Within HSE06, rhombohedral RbOsF6 (R-3m) is found to have a computed band gap of 3.60 eV.
monoclinic Al2Ga3N3As2 (C2) (under biaxial strain of +1.5% in the (001) plane) was studied in SevenNet-0 (machine-learned potential), where its volume equals 15.6 Å³/atom.
La4Pb2O (I4/mmm) (-1.2% uniaxial strain along [100]) was studied in PET-OMat-S (machine-learned potential), where its energy relative to the unstrained cell equals 0.916 meV/atom and its uniaxial stress, positive in tension equals -0.811 GPa.
rhombohedral Al2B5N4P3 (R3m) was studied in SOGGA, where its computed band gap equals 0.00 eV.
Within GGA-PBEsol, orthorhombic TiTa2NiSi4 (Pmm2) (at a pressure of 3 GPa) is found to have a lattice constant a of 3.390 Å, a lattice constant b of 7.369 Å, a lattice constant c of 4.487 Å, a density of 8.604 g/cm³, a mean distance to the nearest neighbour of 2.477 Å and a shortest distance from Ti to its first shell of neighbours of 2.572 Å.
Within GGA-PBEsol, monoclinic Y4SiO8 (C2/m) (at a pressure of 6 GPa) is found to have a volume of 12.9 Å³/atom.
Within SCAN+rVV10, orthorhombic ordered Cu2Cd0.5Hg0.5Cl4 (Amm2) (remark: doubtful: it includes the strain energy of another functional's geometry) is found to have an energy of formation of -0.73 eV/atom.
Within GGA-PBEsol, wurtzite ZnTe (P63mc) (-3% biaxial strain in the (11-20) plane) is found to have a computed smallest direct gap of 1.211 eV. In the lab, ZnTe (P63mc) shows a band gap of 2.3 eV (nanostructure, micro-photoluminescence of single nanowires at room temperature).
Within LAK, tetragonal Sc2CrPt9 (P4/mmm) is found to have a net moment of 0.28 μB/atom.
Within HSE06, cubic USi3 (Pm-3m) (under biaxial strain of +1.5% in the (001) plane) (remark: doubtful: the cells may be in different spin or electronic states, so their differences needn't come from the stated change) is found to have a volume of 16.0 Å³/atom. In the lab, unstrained USi3 (Pm-3m) shows a volume of 16.44 Å³/atom (diffraction).
rhombohedral Ti3V2 (R-3m) was studied in GGA-PBEsol, where its energy of formation equals 0.07 eV/atom.
Within SevenNet-l3i5 (machine-learned potential), rhombohedral MnTiCl6 (R-3) is found to have an energy of formation of -1.33 eV/atom.
BaZn2As2 (P-3m1) was studied in GGA-PBEsol, where its onset of strong absorption (10 per μm) equals 1.309 eV, its reflectance at 589 nm equals 41.16 %, its refractive index at 589 nm equals 3.812, its extinction coefficient at 589 nm equals 1.661, its refractive index at 193 nm equals 0.970 and its extinction coefficient at 193 nm equals 2.207.
Within LDA, monoclinic Cs3RbRhO4 (Cm) (+1.8% shear deformation between [010] and [100]) is found to have a largest spin moment on one atom of 1.480 μB.
Within rev-vdW-DF2, trigonal HfVSe2Te2 (P-3m1) is found to have a net moment of 0.20 μB/atom.
monoclinic WAs2 (C2/m) (under biaxial strain of -1.2% in the (100) plane) was studied in LDA, where its computed band gap equals 0.00 eV.
Within GGA-PBEsol, Na2LiCu3C6 (R32) is found to have a computed band gap of 1.51 eV.
Within r²SCAN, Y2C electride (R-3m) is found to have a volume of 23.2 Å³/atom. In experiments on it, the volume is 22.71 Å³/atom (diffraction).
rhombohedral Ba4SbO6 (R-3c) was studied in MACE-MPA-0 (machine-learned potential), where its elastic constant C44 equals 24.75 GPa, its Poisson's ratio (Hill average) equals 0.295, its longitudinal speed of sound in a polycrystal equals 4.191 km/s, its transverse speed of sound in a polycrystal equals 2.261 km/s and its elastic Debye temperature equals 280.0 K.
Sb2Ga2Se3Te3 (P2/m) (+5.4% shear strain between [010] and [100]) was studied in rev-vdW-DF2, where its density of states within about 0.2 eV of the Fermi level equals 0.360 states/eV per atom, its energy relative to the unstrained cell equals 6.237 meV/atom and its shear stress equals 1.324 GPa.
Within GGA-PBEsol, L12 Pt3Sn (+1% axial strain in the [111] direction) is found to have a volume of 16.1 Å³/atom. Experiment gives unstrained Pt3Sn (Pm-3m) a volume of 16.00 Å³/atom (diffraction).
CuAl2O4 spinel was studied in HSE06 (remark: doubtful: the run may have ended in a false, metastable or unconverged electronic or spin state), where its largest spin moment on one atom equals 0.652 μB.
WPt4Ni3 (I4/mmm) was studied in HSE12s, where its computed band gap equals 0.00 eV.
monoclinic IrNTe (P21/c) was studied in PET-MAD-S 1.6 (machine-learned potential) (remark: without LO-TO splitting), where its top optical phonon equals 573 cm-1.
Within HSE06, trigonal InGa2Al3As6 (P3m1) (+0.8% axial strain in the [11-20] direction) is found to have a mean electron mass of 0.17 m_e.
orthorhombic Ta2Mo5Co (Pmmm) was studied in r2SCAN+rVV10 (remark: doubtful: it includes the strain energy of another functional's geometry), where its energy of formation equals -0.07 eV/atom.
Within HSE12+SOC, pyrite IrS2 is found to have a density of states within about 0.4 eV of the Fermi level of 0.552 states/eV per atom.
tetragonal Pb4HgS3Se2 (I4mm) was studied in PET-OMat-S (machine-learned potential), where its bulk modulus equals 37 GPa.
Within HSE06, trigonal MnCo2Pd (P3m1) is found to have a density of states within about 0.2 eV of the Fermi level of 0.275 states/eV per atom, a spin polarisation near the Fermi level of -15.93 % and a largest spin moment on one atom of 3.976 μB.
rhombohedral ZnIn4P4Se (R3m) (under biaxial strain of +1.6% in the (0001) plane) was studied in GGA-PBEsol, where its mean electron mass equals 0.04 m_e.
Within SevenNet-l3i5 (machine-learned potential), tetragonal Co5CuP (P4/mmm) (remark: without LO-TO splitting) is found to have a top optical phonon of 325 cm-1.
Within r²SCAN, orthorhombic MnFeCo2Ni (Fmm2) (under biaxial strain of +2.4% in the (001) plane) is found to have a density of states within about 0.2 eV of the Fermi level of 0.765 states/eV per atom, a spin polarisation near the Fermi level of -48.86 % and a largest spin moment on one atom of 3.001 μB.